Calculated properties

Y4CuIn (P2_1/m) by r²SCAN+SOC -> DOS within ~0.4 eV of E_F 0.868 states/eV per atom
HfZr2NbTe8 (P-1), neutral Te vacancy (site 2 of 4), 24-atom cell by r²SCAN+D3(BJ) -> DOS within ~0.4 eV of E_F 0.392 states/eV per atom
Heusler FeCo2Ge (Fm-3m), Si_Ge center, 1 out of 8 by N12 -> DOS within ~0.4 eV of E_F 1.276 states/eV per atom, spin polarization near E_F -68.62 %, total spin magnetic moment of the cell 40.91 Bohr magnetons, maximum site-projected spin moment 2.623 Bohr magnetons
CrMo3C2 (Fmm2) by MN15-L -> DOS within ~0.4 eV of E_F 0.653 states/eV per atom
CuFeSb (R-3m), Pd_Cu center (6-fold site), 1 out of 8 by SOGGA -> DOS within ~0.4 eV of E_F 0.817 states/eV per atom, spin polarization near E_F -41.36 %, total spin magnetic moment of the cell 13.78 Bohr magnetons, maximum site-projected spin moment 1.999 Bohr magnetons
ScAgZnAl (F-43m), Sn_Al center, 1 out of 8 by PBEsol -> DOS within ~0.4 eV of E_F 0.342 states/eV per atom
Pt5SSe9 (P3m1) by rVV10 (remark: doubtful) -> DOS within ~0.4 eV of E_F 0.296 states/eV per atom
Ti5Se8 (C2/m), neutral B interstitial, 26-atom cell by HSE12s -> DOS within ~0.4 eV of E_F 0.373 states/eV per atom
Sc4SiAsS2 (P2/m), P substituting for As, 1 in 4 by LDA -> DOS within ~0.4 eV of E_F 0.301 states/eV per atom
NbW3Mo8 (Cmmm), vanadium substituting for Mo (next to 6 Mo and 2 Nb), 4.17% V doping by r²SCAN+D3(BJ)-ATM+SOC (remark: doubtful) -> DOS within ~0.4 eV of E_F 0.471 states/eV per atom
CoCu7 (P4/mmm) by PBEsol -> DOS within ~0.4 eV of E_F 0.728 states/eV per atom, spin polarization near E_F -53.58 %, maximum site-projected spin moment 1.220 Bohr magnetons
Ag5SnSe6 (C2/m) by r²SCAN+rVV10 -> DOS within ~0.4 eV of E_F 0.423 states/eV per atom
Ca2Pd9Bi (P4/mmm), Vac_Pd^{0} center (site 3 of 4), supercell of 24 atoms by r2SCAN -> DOS within ~0.4 eV of E_F 0.499 states/eV per atom
iron monoboride (Cmcm) by PBEsol -> DOS within ~0.4 eV of E_F 0.795 states/eV per atom, spin polarization near E_F -50.51 %, maximum site-projected spin moment 1.235 Bohr magnetons [experiment: FeB (Pnma): ordered moment = 1.1 μB (for Fe, 4 K, magnetisation)]
L12 Mn3Ge, Re_Mn center, 1 out of 24 by PBEsol -> DOS within ~0.4 eV of E_F 1.101 states/eV per atom, spin polarization near E_F 44.00 %, total spin magnetic moment of the cell 40.15 Bohr magnetons, maximum site-projected spin moment 1.891 Bohr magnetons
Mg2MnIr5B2 (P4/mbm) by HSE06 (remark: not the ground state) -> DOS within ~0.4 eV of E_F 0.240 states/eV per atom, spin polarization near E_F 4.06 %, maximum site-projected spin moment 4.038 Bohr magnetons
Au4Ag4GaSn15 (P1) by PBEsol -> DOS within ~0.4 eV of E_F 0.441 states/eV per atom
Zn4Al (C2/m) by HSE06 -> DOS within ~0.4 eV of E_F 0.259 states/eV per atom
Zr4AuIn3 (P4/mmm), Au_In^{0} center (site 1 of 2), supercell of 32 atoms by MS0 -> DOS within ~0.4 eV of E_F 0.680 states/eV per atom
SrAuSi (P-6m2), Sn substituting for Si, 1 in 8 by PBEsol+SOC -> DOS within ~0.4 eV of E_F 0.524 states/eV per atom
Ta6CrRu (I4/mmm) by PBEsol -> DOS within ~0.4 eV of E_F 0.733 states/eV per atom
ScZnGaAl (Pmmm), neutral Sc vacancy, 32-atom cell by HISS -> DOS within ~0.4 eV of E_F 0.282 states/eV per atom
Nb5Se4 (I4/m), Pb_Nb center (7-fold site), 1 out of 15 by SG4 -> DOS within ~0.4 eV of E_F 0.528 states/eV per atom
HfTi5NbN7 (Imm2) by r2SCAN -> DOS within ~0.4 eV of E_F 0.413 states/eV per atom